1. MgAgF3 (R-3): DD-RSH-CAM calculated direct gap Eg,dir 7.585 eV
2. W2VSi2 (P4/mbm): SevenNet-0 (machine-learned potential) Voigt–Reuss–Hill shear modulus 43.90 GPa, Young's modulus E in the Hill approximation 122.0 GPa, elastic constant C11 227.7 GPa, elastic constant C12 144.3 GPa, elastic constant C13 175.5 GPa, elastic constant C33 210.3 GPa
3. BaS (P63/mmc): mBJ calculated band gap 3.20 eV; vs observed: BaS (Fm-3m): band gap = 3.88 eV
4. Sc6InGaN8 (R3m): PBEsol ΔHf -1.53 eV atom⁻¹
5. Mg2ZnN2 (I4/mmm), +2% strain along the [100] axis, no transverse cell relaxation: vdW-DF-C09 E(ε) − E(0) 3.933 meV/atom, applied uniaxial stress (σ > 0 for tension) 5.137 GPa
6. HfPtCuZn (F-43m): HSE06 ΔHf -0.63 eV atom⁻¹
7. AgLa2Y (I-4m2): HISS calculated band gap 0.00 eV
8. BaSrZnCd3Al2Si2 (P1): PET-OMAD-S (machine-learned potential) Voigt–Reuss–Hill shear modulus 38.33 GPa, Young's modulus E in the Hill approximation 93.51 GPa, highest Γ-point phonon frequency of the simulation cell 365.5 cm-1, excess enthalpy over a mechanical mixture of C2 Sr2ZnCd3Al2Si2 and C2 Ba2ZnCd3Al2Si2 2.758 meV/atom, ν_VRH 0.220, longitudinal sound velocity vl (polycrystalline) 4.408 km s⁻¹
9. Ag4I3Cl (Pm-3m): r2SCAN calculated band gap 0.78 eV
10. Pt2P3N (P21), -4.5% strain along the [010] axis, no transverse cell relaxation: r2SCAN E(ε) − E(0) 40.41 meV/atom, applied uniaxial stress (σ > 0 for tension) -21.58 GPa
11. AgZn2BO4 (I-42m): PBEsol+U mh* (harmonic average over directions) 1.398 m_e
12. Sc2SbTe (P-6m2), constrained to the Sc2SbSe lattice: PBEsol DOS within ~0.2 eV of EF 0.512 states/eV per atom, average band velocity magnitude at EF 4.431 10⁵ m/s, polarization-averaged intraband plasma energy 3.588 eV, basal-plane Drude plasma energy ħω_p 3.545 eV, bare c-axis plasma frequency ωp,c 3.673 eV, direction-averaged resistivity scaling figure of merit (ρ0λ) 18.94 10⁻¹⁶ Ω m²